First-principles data

1. Pd$_{3}$Ag$_{2}$Al [C2/m]: r²SCAN a-axis lattice constant 4.199 angstrom, unit-cell parameter b 12.56 angstrom, cell length c 7.007 angstrom
2. (010)-oriented AuAl surface [Pnma], 7.0 Å film: PBEsol work function Φ 4.3 eV
3. MgPt$_{2}$Si$_{2}$ [C2/m]: PBEsol bulk elastic modulus 147 GPa
4. (110)-oriented CuAsO$_{4}$ surface [I4$_{1}$md], 9.0 Å film: PBEsol electron affinity χ 7.4 eV
5. B1 PbSe, Pb-site Si, 6.25% Si: HSE06 computed largest spacing between adjacent energy levels near the Fermi level 0.500 eV, computed HOMO-LUMO energy gap ΔE$_{HL}$ 0.500 eV; vs experimental value: undoped PbSe (Fm-3m): band gap 0.27 eV (powder, diffuse reflectance)
6. InGaNAs [P3m1], In-site Cd, 1 in 9: r²SCAN average DOS within approximately ±0.4 eV of the Fermi level 0.110 states/eV per atom
7. Ta$_{5}$Mo$_{4}$ [P-3m1], Mo-site Mn (next to 8 Ta), 1 in 16: HISS average DOS within approximately ±0.4 eV of the Fermi level 0.620 states/eV per atom
8. monoclinic FeAsO$_{4}$, Fe-site Ni, 1 in 8: HSE06 (remark: not the ground state; doubtful: it includes the strain energy of another functional's geometry) energy of substitution 2.8 eV
9. CuAl2-type Ta2Ni [I4/mcm]: PBEsol average DOS within approximately ±0.4 eV of the Fermi level 0.910 states/eV per atom
10. Ni$_{3}$Sb [Pm-3m]: PBEsol+DMFT largest long-lived d-shell local moment in the paramagnetic state 0.090 μB, highest instantaneous on-site magnetic moment of the d electrons 0.981 μB, m*/m$_{band}$ 1.481
11. CaTi2O4-type MgAl$_{2}$O$_{4}$, O-site As (next to 4 Al), 1 in 40: r²SCAN energy of substitution 11.1 eV
12. Ta3AlC2 [P63/mmc], P substituting for C, 1 in 16: r2SCAN+SOC average DOS within approximately ±0.4 eV of the Fermi level 0.223 states/eV per atom
13. (100)-oriented AgInSn$_{3}$ surface [C2/m], 9.2 Å film: HSE06 (remark: doubtful: it includes the strain energy of another functional's geometry) specific surface energy 0.4 J/m^2
14. Hf3TiS2Se6 [C2/m], sheet, 1 layer: optPBE-vdW electron affinity χ 5.5 eV
15. Ba2LaO6Ru [R-3], oxygen-site nitrogen, 1 out of 18: PBEsol (remark: not the ground state) net μ$_{spin}$ per cell 6 μB, maximum atom-resolved spin moment 1.632 μB
16. (010)-oriented PbCd$_{3}$Se$_{2}$Te$_{2}$ surface [Amm2], 15.1 Å film: MS-PBEl computed direct band gap 1.716 eV